Rh$_{5}$Fe [#123] by PBEsol -> electronic density of states near the Fermi level (within about 0.4 eV) 1.338 states/eV per atom, modulus of rigidity (Hill average) 155.6 GPa, Young's modulus (Voigt–Reuss–Hill average) 389.6 GPa, single-crystal elastic constant C11 498.0 GPa, single-crystal elastic constant C12 109.2 GPa, single-crystal elastic constant C13 185.1 GPa
V$_{2}$GaS$_{4}$ [#141], uniaxial strain ∥ [110]: +2% by EV93 -> electronic density of states near the Fermi level (within about 0.4 eV) 0.613 states/eV per atom, maximum atom-resolved spin moment 2.010 μ_B
ordered In$_{0.5}$Ga$_{0.5}$Se [#74] by r2SCAN -> electronic density of states near the Fermi level (within about 0.4 eV) 0.334 states/eV per atom, energy relative to the P4/mmm ordering -7.435 meV/atom
NbW2MoS8 [Pmm2], +3.6% shear strain between [001] and [100] by HSE06+D3(BJ) -> electronic density of states near the Fermi level (within about 0.4 eV) 0.187 states/eV per atom
Co$_{8}$Fe$_{4}$AlSi$_{3}$ [#221], under biaxial strain of +3% in the (001) plane, other dimensions fixed by PBEsol -> electronic density of states near the Fermi level (within about 0.4 eV) 0.989 states/eV per atom, spin polarization P close to the Fermi level -61.84 %, maximum atom-resolved spin moment 2.790 μ_B, strain-induced change in total energy 26.16 meV/atom, mean biaxial stress (tension positive) 12.51 GPa
Ti$_{3}$VO$_{8}$ [#21], under biaxial strain of -2.25% in the (100) plane, other dimensions fixed by PBEsol -> electronic density of states near the Fermi level (within about 0.4 eV) 0.321 states/eV per atom, spin polarization P close to the Fermi level 75.88 %, maximum atom-resolved spin moment 0.797 μ_B, strain-induced change in total energy 15.44 meV/atom, mean biaxial stress (tension positive) -9.731 GPa
Al$_{3}$B$_{5}$Sb$_{5}$As$_{3}$ [#156] by HSE06 -> electronic density of states near the Fermi level (within about 0.4 eV) 0.096 states/eV per atom
Zr$_{2}$WReS$_{8}$ [#25] by GFN1-xTB (tight binding) (remark: doubtful: it relaxed to a cell whose proportions differ from the given one's by over 8%) -> electronic density of states near the Fermi level (within about 0.4 eV) 0.524 states/eV per atom
ordered CrTa$_{0.5}$Nb$_{0.5}$C$_{2}$ [#166], ordered R$\bar{3}$m structure with 40% unlike-atom pairs by PBEsol -> electronic density of states near the Fermi level (within about 0.4 eV) 0.597 states/eV per atom, spin polarization P close to the Fermi level 36.27 %, maximum atom-resolved spin moment 1.513 μ_B
SiCoGe [#62] by r2SCAN -> electronic density of states near the Fermi level (within about 0.4 eV) 0.569 states/eV per atom
ordered Hf$_{3.5}$Ti$_{0.5}$CN [#25] by PBEsol -> electronic density of states near the Fermi level (within about 0.4 eV) 0.508 states/eV per atom
W$_{2}$Mo$_{2}$NbCrC$_{6}$ [#8] by r2SCAN -> electronic density of states near the Fermi level (within about 0.4 eV) 0.332 states/eV per atom
Ba$_{3}$Sr$_{3}$Ir$_{3}$Al$_{2}$Ga [#8], uniaxial strain ∥ [010]: -0.8% by HSE06 -> electronic density of states near the Fermi level (within about 0.4 eV) 0.651 states/eV per atom, strain-induced change in total energy 0.320 meV/atom, stress along the uniaxial loading direction (positive for tension) -0.339 GPa
InB$_{6}$N$_{4}$Sb$_{3}$ [#44] by PBEsol -> electronic density of states near the Fermi level (within about 0.4 eV) 0.193 states/eV per atom
Sb$_{3}$Se$_{4}$ [#176] by optB88-vdW -> electronic density of states near the Fermi level (within about 0.4 eV) 0.432 states/eV per atom
C14 TiCr2 [P63/mmc], -3% biaxial strain in the (0001) plane, other dimensions held by r²SCAN+rVV10 -> electronic density of states near the Fermi level (within about 0.4 eV) 0.662 states/eV per atom, strain-induced change in total energy 39.41 meV/atom, mean biaxial stress (tension positive) -17.08 GPa
SrCa$_{2}$Cr$_{3}$Ni$_{3}$P$_{6}$ [#22] by LAK -> electronic density of states near the Fermi level (within about 0.4 eV) 0.590 states/eV per atom
NiPt [P2/m], +2% uniaxial strain along [001] by HSE06 -> electronic density of states near the Fermi level (within about 0.4 eV) 0.343 states/eV per atom, spin polarization P close to the Fermi level -20.68 %, maximum atom-resolved spin moment 1.294 μ_B [experimental value: unstrained Ni0.5Pt0.5 (alloy, Fm-3m): ordered moment = 0.28 μB (for Ni, magnetic diffuse neutron scattering)]
BiTe [#225] by PBEsol -> electronic density of states near the Fermi level (within about 0.4 eV) 0.739 states/eV per atom
Nb$_{3}$GeO$_{6}$ [#182], ε$_{biax}$ = -0.8% in the (0001) plane by optPBE-vdW -> electronic density of states near the Fermi level (within about 0.4 eV) 0.446 states/eV per atom, strain-induced change in total energy 2.389 meV/atom, mean biaxial stress (tension positive) -3.417 GPa
Ti3VMo4Pd4 [P-1] by PBEsol -> electronic density of states near the Fermi level (within about 0.4 eV) 0.669 states/eV per atom, modulus of rigidity (Hill average) 85.58 GPa, Young's modulus (Voigt–Reuss–Hill average) 225.7 GPa, frequency of the highest optical mode at Γ in the computed cell 307.5 cm⁻¹, energy relative to the I4mm ordering -1.862 meV/atom, ν$_{VRH}$ 0.319
Sc8Ge4N [R-3m], at 5 GPa by mTASK (remark: doubtful: the average over energy may be far from the value at the Fermi level itself, and can even change the other way) -> electronic density of states near the Fermi level (within about 0.4 eV) 0.729 states/eV per atom
VSn3S2Se6 [P2/m] by rev-vdW-DF2 -> electronic density of states near the Fermi level (within about 0.4 eV) 0.394 states/eV per atom, spin polarization P close to the Fermi level 39.19 %, maximum atom-resolved spin moment 1.081 μ_B
Ge5Si7C4 [Pm], +2% uniaxial strain along [001] by GFN1-xTB (tight binding) -> electronic density of states near the Fermi level (within about 0.4 eV) 0.097 states/eV per atom
VHfTaS$_{6}$ [#146] by GAM -> electronic density of states near the Fermi level (within about 0.4 eV) 0.388 states/eV per atom, spin polarization P close to the Fermi level 93.13 %, maximum atom-resolved spin moment 1.838 μ_B
Co$_{6}$LiZnGa$_{4}$ [#139], ε$_{biax}$ = +1% in the (100) plane by PBEsol -> electronic density of states near the Fermi level (within about 0.4 eV) 0.919 states/eV per atom, strain-induced change in total energy 2.443 meV/atom, mean biaxial stress (tension positive) 3.341 GPa
ordered HfTa$_{0.5}$Nb$_{0.5}$S$_{4}$ [#156] by vdW-DF2 -> electronic density of states near the Fermi level (within about 0.4 eV) 0.401 states/eV per atom
W$_{10}$O$_{29}$ [#10], shear strain of +3.6% between the [001] and [010] directions by r²SCAN+SOC -> electronic density of states near the Fermi level (within about 0.4 eV) 0.108 states/eV per atom
W$_{3}$VS$_{3}$Se$_{5}$ [#156] by GAM -> electronic density of states near the Fermi level (within about 0.4 eV) 0.226 states/eV per atom, spin polarization P close to the Fermi level -23.27 %, maximum atom-resolved spin moment 1.017 μ_B
HfScRu [#47] by rMS-RPBEl -> electronic density of states near the Fermi level (within about 0.4 eV) 0.784 states/eV per atom
NbCu$_{2}$CoAl$_{2}$ [#51], uniaxial strain ∥ [010]: +2% by HSE06 -> electronic density of states near the Fermi level (within about 0.4 eV) 0.369 states/eV per atom, strain-induced change in total energy 1.253 meV/atom, stress along the uniaxial loading direction (positive for tension) 1.288 GPa
Mo$_{2}$TaSnS$_{8}$ [#38] by HSE06+D3(BJ) -> electronic density of states near the Fermi level (within about 0.4 eV) 0.249 states/eV per atom